Simulation summary

With GW (G0W0 from r²SCAN), we obtain for the neutral Br vacancy (1-fold site) in NbOBr3 (niobium oxytribromide) in P-421m, #113 (calculated in a cell of 40 atoms) a computed largest energy gap near the Fermi level of 1.897 eV and a computed ε(lowest unoccupied) − ε(highest occupied) of 1.641 eV.
With DFT-LDA, we obtain for a neutral N vacancy in NiN2S2 in C2/m (35-atom cell) (remark: doubtful) a computed largest energy gap near the Fermi level of 0.238 eV.
Calculations on the neutral Y vacancy (site 1 of 2) in Y2Sc3AlN6 in Pm, #6 (calculated in a cell of 24 atoms) with HSE06 hybrid DFT yield a computed largest energy gap near the Fermi level of 1.708 eV and a computed ε(lowest unoccupied) − ε(highest occupied) of 0.000 eV.
Calculations on vanadium at the Ni position in ilmenite nickel titanate (1 in every 8 substituted) with HSE06 hybrid DFT yield a computed largest energy gap near the Fermi level of 2.269 eV, a computed ε(lowest unoccupied) − ε(highest occupied) of 1.297 eV, a net spin magnetization integrated over the cell of 17 Bohr magnetons and a largest single-site spin moment (m_max) of 2.465 Bohr magnetons.
With optB88-vdW, we obtain for CaWO4 in I41/a a computed largest energy gap near the Fermi level of 3.994 eV and a computed ε(lowest unoccupied) − ε(highest occupied) of 3.994 eV.
With DD-RSH-CAM, we obtain for In5AlP2As4 in P1, #1 a computed largest energy gap near the Fermi level of 0.969 eV and a computed ε(lowest unoccupied) − ε(highest occupied) of 0.969 eV.
Calculations on the neutral P vacancy in Ga3BN3P in P3m1, #156 (calculated in a cell of 32 atoms) with CAM-B3LYP yield a computed largest energy gap near the Fermi level of 3.806 eV, a computed ε(lowest unoccupied) − ε(highest occupied) of 3.806 eV, a net spin magnetization integrated over the cell of 0.999 Bohr magnetons and a largest single-site spin moment (m_max) of 0.323 Bohr magnetons.
With HSE06 hybrid DFT, we obtain for Sc3In2Al3N8 in P3m1, #156 a computed largest energy gap near the Fermi level of 2.473 eV and a computed ε(lowest unoccupied) − ε(highest occupied) of 2.473 eV.
Calculations on Ta at the Y position (site 2 of 2) in hexagonal yttrium indium oxide in P63cm, #185 (1 in every 6 substituted) with HSE06 hybrid DFT (remark: doubtful: the k-mesh, or the interpolation on it, may be too coarse) yield a computed largest energy gap near the Fermi level of 2.748 eV, a net spin magnetization integrated over the cell of 0.999 Bohr magnetons and a largest single-site spin moment (m_max) of 0.122 Bohr magnetons. Measurements on undoped YInO3 (P63cm) find a band gap of 3.8 eV (powder, diffuse reflectance edge).
With HSE06 hybrid DFT, we obtain for a neutral O vacancy (site 2 of 6) in CsP2H3O6 in P-1 (24-atom cell) a computed largest energy gap near the Fermi level of 6.492 eV and a computed ε(lowest unoccupied) − ε(highest occupied) of 6.492 eV.
With r²SCAN+D4, we obtain for Ga at the In position (site 1 of 4) in a sheet of ordered InSe0.75S0.25 (25% Ga doping) a computed largest energy gap near the Fermi level of 2.060 eV and a computed ε(lowest unoccupied) − ε(highest occupied) of 2.060 eV.
Calculations on La substituting for Ba in BaMgB2O5 in C2 (1 in 6) with SG4 yield a computed largest energy gap near the Fermi level of 4.306 eV and a computed ε(lowest unoccupied) − ε(highest occupied) of 0.000 eV.